DFT results

Task: estimate the PBE result for HfZrCrN$_{3}$ [P3m1, #156].
Answer: V/N 10.9 Å³ per atom

Task: estimate the PET-OMat-S (machine-learned potential) result for PtAl4 [Ccce].
Answer: maximum zone-centre phonon frequency ω$_{max}$ of the modelled cell 338.7 cm-1

Q: What does LDA give for YTlO3 [R32]?
A: The V/N is 14.2 Å³ per atom.

Task: estimate the optB88-vdW result for NbVSi2 [Pmmm].
Answer: DOS near E$_{F}$ (about ±0.2 eV) 0.658 states/eV per atom

Experimentally, BaSiN2 (Cmce) has a volume of 15.09 Å³/atom (150 K, diffraction).
Q: What does PET-MAD-S 1.6+D3(BJ) (machine-learned potential) give for BaSiN2 [R3m]?
A: The V/N is 15.3 Å³ per atom.

Task: estimate the LDA result for InGa$_{2}$Al$_{5}$N$_{8}$ [P-42m, #111].
Answer: reciprocal of the direction-averaged inverse hole effective mass 0.553 m_0

Task: estimate the PBE result for a two-dimensional crystal of TaNbMo$_{2}$Se$_{8}$.
Answer: theoretical band gap 0.00 eV

Task: estimate the PBEsol result for Sn$_{3}$S$_{2}$Se [P-3m1, #164].
Answer: density 5.655 g/cm³, average nearest-neighbour interatomic distance 2.888 Å, cell length a 4.106 Å, c-axis lattice parameter 10.04 Å and average distance from the Sn site to its 6 nearest neighbors 2.902 Å

Q: What does PBE give for MoNbN2 [P-6m2] (-0.8% uniaxial strain along [0001])?
A: The cell length a is 2.962 Å, the c-axis lattice parameter is 5.458 Å, the density is 8.684 g/cm³, the average nearest-neighbour interatomic distance is 2.180 Å, the shortest Mo–neighbor distance in the first coordination shell is 2.173 Å and the maximum first-shell bond length around molybdenum is 2.173 Å.

Task: estimate the SevenNet-l3i5 (machine-learned potential) result for VNbCSi [R3m, #160].
Answer: V/N 12.8 Å³ per atom

Task: estimate the PBE+D3(BJ) result for Ag$_{2}$HgSi [F-43m, #216].
Answer: DOS near E$_{F}$ (about ±0.2 eV) 0.467 states/eV per atom and ⟨v$_{F}$⟩ 7.471 10⁵ m/s

Task: estimate the r²SCAN+rVV10 result for Sc4C2Ge [R3m] (on the lattice of In4C2Ge).
Answer: theoretical band gap 0.00 eV